crystal; symmetry; system; method; result; experiment
tetragonal BaO2; I4/mmm; -; optB88-vdW; volume 17.0 Å³ per atom; volume 16.33 Å³/atom (diffraction)
Cu3Al2; C2/m; +0.5% biaxial strain in the (001) plane; DFT (PBEsol); density of states within about 0.2 eV of the Fermi level 0.206 states/eV per atom; -
Cd3HgSTe3; Ima2; -; Stillinger-Weber (force field); bulk modulus 47 GPa; -
Cd4SSe2Te; Pmm2; -; DFT (PBE); computed band gap 0.52 eV; -
rutile SnO2; P42/mnm; +1.6% biaxial strain in the (001) plane; r2SCAN meta-GGA; strain normal to the (001) plane -1.040 %; -
Al3Ga2Sb5; Imm2; (100) biaxial strain, ε = -0.75%; DFT (PBEsol); "hole mass (harmonic mean over directions) 0.123 m_e; energy relative to the unstrained cell 1.156 meV/atom; mean in-plane stress, positive in tension -0.822 GPa"; -
CrF6K3; Fm-3m; -; PET-OMat-S (machine-learned potential); volume 17.6 Å³ per atom; -
CdMnS2Sb2; Pm; -; SevenNet-l3i5 (machine-learned potential); volume 22.2 Å³ per atom; -
FePO4; Cmcm; spins ferromagnetic; r2SCAN meta-GGA; largest spin moment on one atom 4.187 μB; FePO4 (Pnma): ordered moment 4.15 μB (for Fe, at 2 K, by neutron diffraction, on a powder)
CO6Sn2; C222; -; r2SCAN meta-GGA; volume 16.4 Å³ per atom; -
SnS2; Fd-3m; +1% uniaxial strain along [110]; r2SCAN meta-GGA; computed smallest direct gap 1.559 eV; unstrained SnS2 (CdI2 type (C6), P-3m1): smallest direct gap 2.88 eV (direct transition, optical absorption)
Sb2SeTe2; R3m; uniaxially strained by -1% along [11-20]; vdW-DF-cx; "energy relative to the unstrained cell 0.406 meV/atom; uniaxial stress, positive in tension -0.519 GPa"; -
AgCo; P-6m2; uniaxially strained by -3.6% along [11-20]; DFT (PBEsol); net moment 0.84 μB per atom; -
B3 aluminum phosphide; -; biaxially strained by -3% in the (110) plane, cell otherwise fixed; GFN1-xTB (tight binding); lowest optical phonon at the zone centre (negative if imaginary) 404.9 cm⁻¹; -
Al3Ga2InN6; P3m1; (11-20) biaxial strain, ε = -2.4%; HSE06@PBE; computed smallest direct gap 2.309 eV; -
CoMn; Pm-3m; (111) biaxial strain, ε = -3%; SCAN; "density of states within about 0.2 eV of the Fermi level 0.721 states/eV per atom; mean Fermi velocity 3.642 10⁵ m/s; spin polarisation near the Fermi level 77.64 %; largest spin moment on one atom 2.984 μB; energy relative to the unstrained cell 24.76 meV/atom; mean in-plane stress, positive in tension -14.21 GPa"; -